First-principles data

[r2SCAN+rVV10] hexagonal Ba2Mn2Sb2O (space group P6_3/mmc): volume per atom = 27.1 Å^3/atom [lab value: volume 27.50 Å³/atom (diffraction)]
[DD-r2SCANH with spin-orbit coupling] orthorhombic K2PbO3 (space group Cmc2_1): DD-r²SCANH Eg(min. direct) − Eg(fundamental) = 0.01 eV
[HSE] monoclinic Ba2Pt8Ag2Zn7 (space group C2/m): theoretical band-gap energy = 0.00 eV
[r²SCAN] orthorhombic Sc7Cu2Te2 (space group Imm2): net magnetization = 0.16 μB per atom
[r²SCAN] cubic NaTl2AlF6 (space group Fm-3m): density = 6.65 g/cm³, ΔE vs. competing phases = -29 meV per atom, cohesion energy = 4.39 eV per atom
[r²SCAN] Ba2Mg(BO3)2 (space group R-3m): theoretical direct band gap = 5.62 eV
[r²SCAN] orthorhombic ZnAlF5 (space group Immm): ΔHf = -3.28 eV per atom
[GGA-PBE] orthorhombic Cs5Te2Cl (space group Cmcm): ΔHf = -1.19 eV per atom
[r²SCAN] orthorhombic CoThS3 (space group Cmcm): density = 6.52 g/cm³, ΔE vs. competing phases = 94 meV per atom, cohesion energy = 5.41 eV per atom
[r²SCAN] tetragonal Fe3Ni (space group P4/mmm): net magnetization = 2.26 μB per atom
[HSE] α-HIO3: theoretical band-gap energy = 4.53 eV
[PBEsol+DMFT at 600 K with a fixed double counting, paramagnetic] trigonal FeNi3Si2 (space group P-3m1), double counting: fixed, kelvin: 600: PM-state E_gap (DMFT) = 0.0 eV, DMFT mass enhancement = 1.8, γ_DMFT per f.u. = 22.8 mJ/(mol K²), largest long-lived local moment along one axis in paramagnetic DMFT = 0.8 μB, largest equal-time local moment ⟨m_z²⟩^(1/2) from dynamical mean-field theory (DMFT) = 1.88 μB
[r2SCAN+D4] tetragonal WO3 (space group P4/ncc): net magnetization = 0.00 μB per atom
[r²SCAN] CsAg (space group Fm-3m): density = 3.64 g/cm³, ΔE vs. competing phases = 168 meV per atom, cohesion energy = 1.61 eV per atom
[r2SCAN+rVV10] orthorhombic NOCl (space group Pnma): volume per atom = 19.5 Å^3/atom
[GGA-PBE] orthorhombic TiTaB3 (space group Cmcm): B0 = 269 GPa
[r2SCAN+rVV10] tetragonal KN3: B0 = 27 GPa [lab value: bulk modulus 18.6 GPa (powder, X-ray equation of state)]
[r²SCAN] NiCrOs2O8 (space group Cmmm): net magnetization = 0.22 μB per atom
[r²SCAN] trigonal LiLaTe2 (space group P3m1): volume per atom = 35.0 Å^3/atom
[PBEsol+DMFT at 600 K, paramagnetic] orthorhombic Cs2Mn3Te4 (space group Ibam), double counting: following, kelvin: 600: DMFT band gap in the paramagnetic phase = 2.6 eV, largest long-lived local moment along one axis in paramagnetic DMFT = 4.8 μB, largest equal-time local moment ⟨m_z²⟩^(1/2) from dynamical mean-field theory (DMFT) = 4.79 μB
[r2SCAN+U] CrVO5 (space group Cc): volume per atom = 13.6 Å^3/atom
[G0W0 from HSE06] RbLiMnO2 (space group Amm2), start: HSE06: HSE06+G0W0 band gap = 2.62 eV, smallest direct QP gap between same-spin bands from one-shot GW on HSE06 = 3.01 eV, spin splitting of the conduction band edge (HSE06+G0W0) = 0.00 eV, exchange splitting of the valence band maximum from G0W0 on top of HSE06 = 0.00 eV
[r2SCAN+U] monoclinic Mg3V2O5 (space group P2): ΔHf = -2.68 eV per atom
[r²SCAN] Hf9Se (space group P-6m2): ΔHf = -0.24 eV per atom
[r2SCAN linear response, Monte Carlo] monoclinic Fe3CrO6 (space group Pc), transition: Néel: Néel point calculated by the linear-response method = 813 K
[r2SCAN+U] triclinic MgCrTi2O6 (space group P1): largest site-resolved magnetic moment = 2.45 μB, magnetization = 0.00 T, energy of the lowest non-ferromagnetic order relative to the ferromagnetic state = -12 meV per magnetic atom
[GGA-PBE] YVO3 (space group Pnma): density = 5.51 g/cm³, ΔE vs. competing phases = 20 meV per atom, cohesion energy = 6.71 eV per atom, DOS at EF = 0.64 per eV per atom
[r2SCAN+U] triclinic Fe5Ti2O10 (space group P1): volume per atom = 10.6 Å^3/atom
[r²SCAN] tetragonal YPd2Ge2 (space group I4/mmm): net magnetization = 0.00 μB per atom
[GGA-PBE] monoclinic SbO(PO4) (space group C2/c): net magnetization = 0.00 μB per atom
[r²SCAN] rhombohedral LuBiO3 (space group R-3): density = 8.46 g/cm³, ΔE vs. competing phases = 83 meV per atom, cohesion energy = 5.52 eV per atom
[HSE] monoclinic RbAuI2 (space group P2/m): net magnetization = 0.00 μB per atom